HSE06 predicts that Sn₂SrTe₃ in C2/m, no. 12 has a calculated max. energy gap near E_F of 1.167 eV and a calculated gap between the highest occupied and lowest unoccupied levels of 1.167 eV. r²SCAN gives AlTa₈ in I4/mmm, no. 139 an average DOS within approximately ±0.4 eV of the Fermi level of 0.941 states/eV per atom. MS-B86bl predicts that a neutral B monovacancy in tetraberyllium boride (Be₄B) in P4/nmm, no. 129 (B-rich limit, 40-atom supercell) has an E_form of 2.03 eV. PBEsol gives antifluorite lithium telluride in Fm3̄m, no. 225 a relative permittivity ε_r (electronic contribution, averaged over directions) of 5.110, a directionally averaged long-wavelength refractive index of 2.261 and a Δn (n_e − n_o) of 0.000. LDA+U gives a Ni-on-Cu substitution in Ga₂CuAuO₄ in P6̄m2, no. 187 (1/4 substitution) a calculated gap between the highest occupied and lowest unoccupied levels of 0.079 eV. HISS predicts that the (112̄0) Ni₂ZrLaGe₂ surface in P3̄m1, no. 164 (film thickness 4.2 Å) (remark: doubtful: it includes the strain energy of another functional's geometry) has a specific surface energy of 1.66 J/m². LDA gives the (110) Al₃Rh₂Ti surface in P4/mmm, no. 123 (film thickness 8.3 Å) (remark: doubtful: it includes the strain energy of another functional's geometry) a specific surface energy of 2.10 J/m². PBEsol gives NbSiSb in P4/nmm, no. 129 a calculated band gap E_g of 0.00 eV. LDA predicts that ordered ZrNbFe₂As₀.₅P₁.₅ in Pm, no. 6 (remark: doubtful: it includes the strain energy of another functional's geometry) has a ΔE_f of -1.06 eV per atom. LDA predicts that a 2D sheet of CoSI in C2/m, no. 12 (1 ML) has an EA of 4.75 eV. PET-OMat-S (machine-learned potential) predicts that Ni₃SiGe₃ in Cm, no. 8 has a mixing enthalpy with respect to R3̄m Ni₃Si₄ and R3̄m Ni₃Ge₄ of -3.407 meV atom⁻¹. PBEsol predicts that the (010) ordered K₀.₅Li₀.₅Br surface in Cmcm, no. 63 (film thickness 14.5 Å) has a calculated E_g^dir of 4.155 eV. LAK predicts that the (0001) 1T-NiLi₂O₂ surface (film thickness 14.8 Å) (remark: doubtful: it includes the strain energy of another functional's geometry) has a specific surface energy of 0.51 J/m². PBEsol gives AgBF₅ in P4/n, no. 85 an atomic volume of 12.8 Å³ per atom. In experiments on it, the volume is 12.86 Å³/atom (diffraction). HSE06 predicts that a neutral Se monovacancy (site 2 of 5) in ordered TaMoSe₂.₅Te₁.₅ in P3m1, no. 156 (36 atoms per supercell) has an average DOS within approximately ±0.4 eV of the Fermi level of 0.156 states/eV per atom, a degree of spin polarisation around E_F of -44.12 %, a total spin magnetic moment of the cell of 5.52 μB and a maximum atom-resolved spin moment of 0.540 μB. PBEsol gives AgNiPt₄ in P4/mmm, no. 123 (remark: without LO-TO splitting) a maximum zone-center phonon frequency (no LO-TO splitting) of 249 1/cm. HSE06+SOC gives HfV2O7 in Pa-3 a calculated max. energy gap near E_F of 4.080 eV and a calculated gap between the highest occupied and lowest unoccupied levels of 4.080 eV. LDA predicts that the (001) Cu₆PdPt₅ surface in P2/m, no. 10 (film thickness 13.0 Å) has a work function Φ of 5.69 eV. mBEEF predicts that Sn₄AgPt₃Sr₂ in P4̄m2, no. 115 has an average DOS within approximately ±0.4 eV of the Fermi level of 0.430 states/eV per atom. HSE06 predicts that the (11-20) surface of MgTiN2 in R-3m (4.5 Å film) has an EA of 3.28 eV. HSEsol predicts that the (0001) surface of MgNi2Cu3 in R-3m (6.3 Å film) (remark: doubtful) has an average DOS within approximately ±0.2 eV of the Fermi level of 0.397 states/eV per atom. r²SCAN predicts that the (112̄0) NiRu₃Mo₂ surface in P3m1, no. 156 (film thickness 8.1 Å) has an average nearest-neighbor distance of 2.526 Å, a z_max − z_min of the slab's atomic positions of 6.708 Å and a shortest interatomic distance of 2.357 Å. PBEsol gives a Cl-on-Se substitution in SnVS₃Se in Ima2, no. 46 (doped with 25% chlorine) an average DOS within approximately ±0.4 eV of the Fermi level of 0.486 states/eV per atom, a degree of spin polarisation around E_F of 23.68 %, a total spin magnetic moment of the cell of 2.501 μB and a maximum atom-resolved spin moment of 0.864 μB. HSE06 gives a Pb-on-As substitution in Pt₆Ba₂GeAs in R3̄m, no. 166 (1/4 substitution) an average DOS within approximately ±0.4 eV of the Fermi level of 0.274 states/eV per atom. PBEsol gives VZnHgGa in Pmmm a transverse sound velocity v_t of the polycrystalline aggregate of 2.389 km/s and a Debye temperature from elastic constants of 319.6 K. MN15-L gives an Ir-on-Mg substitution in wurtzite magnesium telluride in P6₃mc, no. 186 (doped with 6.25% iridium) a total spin magnetic moment of the cell of 3 μB and a maximum atom-resolved spin moment of 1.670 μB. HSE06 gives H substituting for O in ZrPbO4 in C2/c (1 in 16) a calculated max. energy gap near E_F of 1.830 eV and a calculated gap between the highest occupied and lowest unoccupied levels of 0.000 eV. PET-MAD-S 1.6 (machine-learned potential) predicts that a neutral Cs monovacancy in Cu₄CsSe₃ in P4/mmm, no. 123 (32-atom supercell, elemental reference states) has an E_form of 2.33 eV. PBEsol gives ordered AgAlS₁.₅Te₀.₅ in C2, no. 5 a bulk modulus B of 65 GPa. r²SCAN gives a neutral Fe monovacancy (site 1 of 2) in FeLa in P6₃/mmc, no. 194 (Fe-rich limit, 32-atom supercell) (remark: doubtful: it includes the strain energy of another functional's geometry) an E_form of 0.26 eV. v2-sregTM predicts that the (001) Nb₂Ta₉ surface in C2/m, no. 12 (film thickness 10.9 Å) has an average DOS within approximately ±0.2 eV of the Fermi level of 1.330 states/eV per atom. MS-B86bl gives La₆Ge₂AsTe₃ in P1̄, no. 2 an average DOS within approximately ±0.4 eV of the Fermi level of 0.274 states/eV per atom.